Calculated properties

Within LDA+U, α-uranic oxide (P3̄m1) is found to have a mean atomic volume of 12.5 Å³/atom. In experiments on UO3 (Pm-3m), the volume is 18.06 Å³/atom (diffraction).
Within GW (G0W0 from HSE06), InAlO3 (R3c) (-1% biaxial strain in the (10-10) plane) is found to have a theoretical band gap of 4.85 eV.
TaTcIrGa (P42/mmc) was studied in DFT (PBEsol), where its formation energy from the elements equals -0.45 eV per atom.
CrSeS (P3m1) was studied in DFT-LDA, where its density of states within about 0.2 eV of the Fermi energy equals 0.632 states/eV per atom, its mean magnitude of the group velocity on the Fermi surface equals 3.025 10⁵ m/s, its spin polarization ratio near the Fermi energy equals 68.55 % and its largest on-site spin moment equals 2.056 μ_B.
Within PET-OMat-S (machine-learned potential), tetragonal Nb₂Fe₃ (I4/mmm) is found to have a mean atomic volume of 14.0 Å³/atom.
Within r2SCAN meta-GGA, TiP-type HfAs is found to have a mean atomic volume of 19.7 Å³/atom.
rhombohedral Mg₂YWO₆ (R3) was studied in DFT (PBEsol), where its mean atomic volume equals 11.3 Å³/atom.
orthorhombic HfTiV₂N₄ (Pmm2) (-0.8% strain applied along the [001] axis) was studied in TPSS, where its density of states within about 0.2 eV of the Fermi energy equals 0.608 states/eV per atom.
monoclinic H₄MnO₂Cl₂ (C2/m) (+3% strain applied along the [001] axis) was studied in LDA+U (remark: not the ground state), where its largest on-site spin moment equals 4.518 μ_B.
tetragonal TaTiPt₂ (P4/mmm) was studied in PET-OMat-S (machine-learned potential), where its single-crystal elastic constant C11 equals 337.6 GPa, its single-crystal elastic constant C12 equals 125.2 GPa, its single-crystal elastic constant C13 equals 112.9 GPa, its single-crystal elastic constant C33 equals 458.0 GPa and its single-crystal elastic constant C44 equals 51.96 GPa.
triclinic C₁₈H₁₀Cl₂ (P1̄) was studied in HSE06+D3(BJ), where its theoretical band gap equals 1.77 eV.
monoclinic NiTlTe (C2/m) was studied in r2SCAN meta-GGA, where its theoretical band gap equals 0.00 eV.
rhombohedral Ca₂ReRh₃ (R3̄m) was studied in DFT (PBEsol), where its mean atomic volume equals 17.6 Å³/atom.
Within DD-RSH-CAM, monoclinic C₂₀H₁₄S₂ (P2₁/c) (2 GPa) is found to have a theoretical lowest direct bandgap of 2.325 eV.
PbGeSeO6 (P312) (+1.5% uniaxial strain along [0001]) was studied in MACE-MPA-0 (machine-learned potential), where its E_strain equals 0.999 meV atom⁻¹ and its stress along the uniaxial loading direction (positive for tension) equals 1.612 GPa.
orthorhombic BaCaMg₄P₄ (Cmmm) was studied in r2SCAN meta-GGA, where its mean atomic volume equals 22.8 Å³/atom.
monoclinic Zr₃W₃C₅ (Cm) (-2% biaxial strain parallel to (001)) was studied in vdW-DF-cx, where its density of states within about 0.4 eV of the Fermi energy equals 0.366 states/eV per atom.
Within MACE-MPA-0 (machine-learned potential), Cd3PbTe4 (Pm-3m) is found to have a formation energy from the elements of -0.32 eV per atom.
Within DFT (PBEsol), tetragonal MgTaPtAu (P4/nmm) is found to have a theoretical band gap of 0.00 eV.
Within DFT (PBEsol), monoclinic Fe₅Ni₆Ga (C2/m) is found to have a density of states within about 0.4 eV of the Fermi energy of 0.820 states/eV per atom, a spin polarization ratio near the Fermi energy of -35.33 % and a largest on-site spin moment of 2.549 μ_B.
Within DFT (PBEsol), tetragonal CoMn (P4/mmm) is found to have a density of states within about 0.4 eV of the Fermi energy of 1.257 states/eV per atom, a modulus of rigidity (Hill average) of 172.7 GPa, an aggregate Young's modulus Y (VRH) of 420.8 GPa, a largest on-site spin moment of 1.485 μ_B, a Hill-averaged Poisson ratio of 0.218 and a longitudinal wave velocity of the polycrystalline aggregate of 7.205 km s⁻¹.
Within PBEsol+D3, orthorhombic MgHg₂Zn₃Te₆ (Pmm2) (1 GPa) is found to have a mean atomic volume of 30.1 Å³/atom.
Within HSE06 hybrid DFT, TiMnTe4 (P-3m1) (+3% biaxial strain in the (0001) plane) is found to have a largest on-site spin moment of 3.879 μ_B.
rhombohedral La₂S₂Se (R3̄m) was studied in HSE06+BSE (remark: doubtful), where its lowest direct exciton binding energy equals 0.488 eV, its energy of the first bright exciton equals 3.264 eV and its n(589 nm) with excitonic effects equals 2.643.
Within optB86b-vdW, CoNi3Se2S2 (Cmm2) is found to have a density of states within about 0.2 eV of the Fermi energy of 0.765 states/eV per atom, a spin polarization ratio near the Fermi energy of 24.66 % and a largest on-site spin moment of 0.945 μ_B.
Within HSE06+BSE, CBr3F (Pnma) is found to have a lowest direct exciton binding energy of 2.285 eV and an energy of the first bright exciton of 3.478 eV.
Within PET-OMat-S (machine-learned potential), rhombohedral magnesium aluminium oxide (R3m) (-1.2% strain applied along the [112̄0] axis) is found to have an E_strain of 1.186 meV atom⁻¹ and a stress along the uniaxial loading direction (positive for tension) of -3.286 GPa.
TiIr4Ge3 (I4/mmm) was studied in HISS, where its lowest zone-center optical phonon frequency (negative if imaginary) equals -96.48 cm^-1.
Within DFT (PBEsol), Al4InGaN2 (P-6m2) is found to have a bulk modulus of 92 GPa.
tetragonal Au₃Mg₄ (I4/mmm) (+1.2% biaxial strain parallel to (110)) was studied in r2SCAN meta-GGA, where its mean atomic volume equals 18.8 Å³/atom.
SnAs4Se7 (P-3m1) was studied in rev-vdW-DF2, where its mean atomic volume equals 23.6 Å³/atom.
Within PET-OMat-S (machine-learned potential), monoclinic Y₄CoRh₅Sn₄ (Pm) is found to have a mean atomic volume of 20.2 Å³/atom.